First-principles data

Q: What does DFT-PBE give for orthorhombic BaNiBi (space group Pnma)?
A: The unit-cell edge length a is 8.375 Å, the length of lattice vector b is 4.961 Å and the lattice parameter c is 7.758 Å.

Task: estimate the DFT-PBE result for orthorhombic CoSe (space group Cmcm) (under biaxial strain of -2% in the (001) plane).
Answer: unit-cell edge length a 3.554 Å, length of lattice vector b 6.148 Å, lattice parameter c 5.273 Å, volumetric mass density 7.949 g/cc, mean nearest-neighbor separation 2.437 Å and shortest bond length from Se to its first coordination sphere 2.437 Å
As measured, unstrained CoSe (phase not stated) has a density of 7.65 g/cm³ (hexagonal).

Q: What does DFT-r2SCAN give for orthorhombic Al2TeS (space group Fmmm) (at 3 GPa)?
A: The unit-cell edge length a is 6.191 Å, the length of lattice vector b is 10.78 Å, the lattice parameter c is 11.19 Å, the volumetric mass density is 3.800 g/cc, the mean nearest-neighbor separation is 2.548 Å and the shortest bond length from S to its first coordination sphere is 2.246 Å.

Task: estimate the PBE+U result for 6H-Ba3Ir2CoO9.
Answer: unit-cell edge length a 5.788 Å and lattice parameter c 14.25 Å
In the lab, Ba3Ir2CoO9 (P63/mmc) shows a = 5.764, c = 14.295 Å (6-layer polytype, 295 K, synchrotron powder XRD).

Task: estimate the DFT-PBEsol result for CdZn4S5 (space group R3m) (+2% uniaxial strain along [0001]).
Answer: unit-cell edge length a 3.821 Å, lattice parameter c 48.53 Å, volumetric mass density 4.337 g/cc, mean nearest-neighbor separation 2.351 Å, shortest bond length from Zn to its first coordination sphere 2.329 Å and largest Zn–ligand distance in the first coordination shell 2.345 Å

Task: estimate the DFT-PBEsol result for Ge3Si (space group P-4m2).
Answer: unit-cell edge length a 3.974 Å, lattice parameter c 11.24 Å, volumetric mass density 4.603 g/cc and mean nearest-neighbor separation 2.428 Å

Task: estimate the DFT (LDA) result for monoclinic Mn2P2O7 (space group P21/c) (under biaxial strain of +1.6% in the (001) plane) (remark: not the ground state).
Answer: unit-cell edge length a 4.576 Å, length of lattice vector b 10.28 Å, lattice parameter c 5.198 Å, volumetric mass density 3.886 g/cc, mean nearest-neighbor separation 1.632 Å and shortest bond length from Mn to its first coordination sphere 2.076 Å
In experiments on unstrained Mn2P2O7 (C2/m), the density is 3.71 g/cm³.

Task: estimate the PBE+D3(BJ) result for rhombohedral Sb2S3 (space group R-3m) (under biaxial strain of +1.5% in the (0001) plane).
Answer: unit-cell edge length a 3.938 Å, lattice parameter c 26.75 Å, volumetric mass density 4.712 g/cc, mean nearest-neighbor separation 2.718 Å, shortest bond length from Sb to its first coordination sphere 2.677 Å and largest Sb–ligand distance in the first coordination shell 2.881 Å
As measured, unstrained Sb2S3 (orthorhombic, Pnma) has a density of 4.61 g/cm³ (single crystal, 293 K).

Task: estimate the DFT-PBE result for orthorhombic W2MoSi6 (space group Fmmm) (uniaxially strained by +1.6% along [010]).
Answer: unit-cell edge length a 4.548 Å, length of lattice vector b 7.995 Å, lattice parameter c 13.65 Å, volumetric mass density 8.458 g/cc, mean nearest-neighbor separation 2.627 Å and shortest bond length from Si to its first coordination sphere 2.626 Å

Q: What does DFT-PBEsol give for monoclinic CdZnW2O8 (space group P2) (under biaxial strain of -2% in the (001) plane)?
A: The unit-cell edge length a is 4.741 Å, the length of lattice vector b is 5.726 Å, the lattice parameter c is 5.094 Å, the volumetric mass density is 8.089 g/cc, the mean nearest-neighbor separation is 1.892 Å and the shortest bond length from O to its first coordination sphere is 1.796 Å.

Task: estimate the DFT-r2SCAN result for orthorhombic TiNbSiGe (space group Pmm2).
Answer: unit-cell edge length a 3.585 Å, length of lattice vector b 7.581 Å, lattice parameter c 4.658 Å, volumetric mass density 6.334 g/cc, mean nearest-neighbor separation 2.603 Å and shortest bond length from Nb to its first coordination sphere 2.572 Å

Task: estimate the DFT-PBEsol result for double perovskite Cs2NaLaCl6.
Answer: unit-cell edge length a 10.90 Å, volumetric mass density 3.280 g/cc and mean nearest-neighbor separation 2.945 Å
Experiment gives Cs2NaLaCl6 (Fm-3m) a = 10.992 Å (X-ray powder diffraction). Experiment gives Cs2NaLaCl6 (elpasolite, Fm-3m) a density of 3.26 g/cm³ (single crystal, Ce-doped).

Task: estimate the DFT-PBEsol result for monoclinic Sn2GeSi3N8 (space group Pm).
Answer: unit-cell edge length a 8.031 Å, length of lattice vector b 3.087 Å, lattice parameter c 8.106 Å, volumetric mass density 4.762 g/cc, mean nearest-neighbor separation 1.790 Å and conventional unit cell angle β 118.5 deg

Q: What does DFT (LDA) give for orthorhombic NbWO4 (space group Cmmm) (under biaxial strain of -1.6% in the (100) plane)?
A: The unit-cell edge length a is 6.978 Å, the length of lattice vector b is 6.887 Å, the lattice parameter c is 2.709 Å, the volumetric mass density is 8.694 g/cc, the mean nearest-neighbor separation is 1.960 Å and the shortest bond length from W to its first coordination sphere is 1.949 Å.

Q: What does DFT-PBE give for monoclinic SnGe5 (space group C2/m) (under biaxial strain of -1% in the (001) plane)?
A: The unit-cell edge length a is 13.72 Å, the length of lattice vector b is 4.143 Å, the lattice parameter c is 11.88 Å, the volumetric mass density is 5.229 g/cc, the mean nearest-neighbor separation is 2.511 Å and the shortest bond length from Sn to its first coordination sphere is 2.637 Å.

Q: What does DFT-PBEsol give for trigonal InBSb2 (space group P3m1) (under biaxial strain of +1.6% in the (11-20) plane)?
A: The unit-cell edge length a is 4.078 Å, the lattice parameter c is 7.257 Å, the volumetric mass density is 5.964 g/cc, the mean nearest-neighbor separation is 2.438 Å, the shortest bond length from In to its first coordination sphere is 2.740 Å and the largest In–ligand distance in the first coordination shell is 2.838 Å.

Q: What does DFT-r2SCAN give for monoclinic HfTi2VO8 (space group Pm)?
A: The unit-cell edge length a is 4.614 Å, the length of lattice vector b is 3.044 Å, the lattice parameter c is 9.240 Å, the volumetric mass density is 5.798 g/cc, the mean nearest-neighbor separation is 1.917 Å and the conventional unit cell angle β is 90.07 deg.

Task: estimate the PBE+U result for orthorhombic Gd2ZnSb2 (space group Ibam).
Answer: unit-cell edge length a 6.508 Å, length of lattice vector b 13.07 Å and lattice parameter c 6.412 Å

Q: What does PBE+U give for monoclinic Mn2CoPO7 (space group Cm)?
A: The unit-cell edge length a is 6.229 Å, the length of lattice vector b is 8.496 Å, the lattice parameter c is 4.934 Å and the conventional unit cell angle β is 100.8 deg.

Q: What does DFT-PBE give for CuAlCr4S8 (space group F-43m) (-1% uniaxial strain along [111])?
A: The unit-cell edge length a is 9.947 Å, the volumetric mass density is 3.745 g/cc, the mean nearest-neighbor separation is 2.316 Å, the shortest bond length from Al to its first coordination sphere is 2.284 Å, the largest Al–ligand distance in the first coordination shell is 2.293 Å and the average transverse strain is 0.278 %.
Experimentally, unstrained CuAlCr4S8 (F-43m) has a = 9.941 Å (300 K, synchrotron powder XRD).

Task: estimate the DFT-PBE result for 6H-ZnS.
Answer: unit-cell edge length a 3.848 Å, lattice parameter c 18.88 Å, volumetric mass density 4.011 g/cc, mean nearest-neighbor separation 2.357 Å, shortest bond length from S to its first coordination sphere 2.356 Å and largest S–ligand distance in the first coordination shell 2.361 Å
In the lab, it shows a = 3.82, c = 18.71 Å (6H) and a density of 4.099 g/cm³ (6H).

Task: estimate the DFT-PBEsol result for Hf3Zr2N5 (space group Immm) (-3% uniaxial strain along [010]).
Answer: unit-cell edge length a 3.211 Å, length of lattice vector b 4.381 Å, lattice parameter c 16.07 Å, volumetric mass density 11.58 g/cc, mean nearest-neighbor separation 2.191 Å and shortest bond length from Hf to its first coordination sphere 2.191 Å

Task: estimate the DFT-r2SCAN result for spinel Sn3N4 (space group Fd-3m) (at 9 GPa).
Answer: unit-cell edge length a 8.916 Å, volumetric mass density 7.724 g/cc, mean nearest-neighbor separation 2.089 Å, shortest bond length from N to its first coordination sphere 2.063 Å, largest N–ligand distance in the first coordination shell 2.155 Å and ΔV/V_0 -4.239 %
Experiment gives Sn3N4 (Fd-3m) at ambient pressure a = 9.037 Å (powder, neutron diffraction). Experiment gives Sn3N4 (γ, spinel, Fd-3m) at ambient pressure a density of 7.42 g/cm³.

Q: What does DFT-PBEsol give for orthorhombic WMo3Ir2Pt2 (space group Pmm2)?
A: The unit-cell edge length a is 4.433 Å, the length of lattice vector b is 5.471 Å, the lattice parameter c is 4.860 Å, the volumetric mass density is 17.56 g/cc, the mean nearest-neighbor separation is 2.721 Å and the shortest bond length from Mo to its first coordination sphere is 2.721 Å.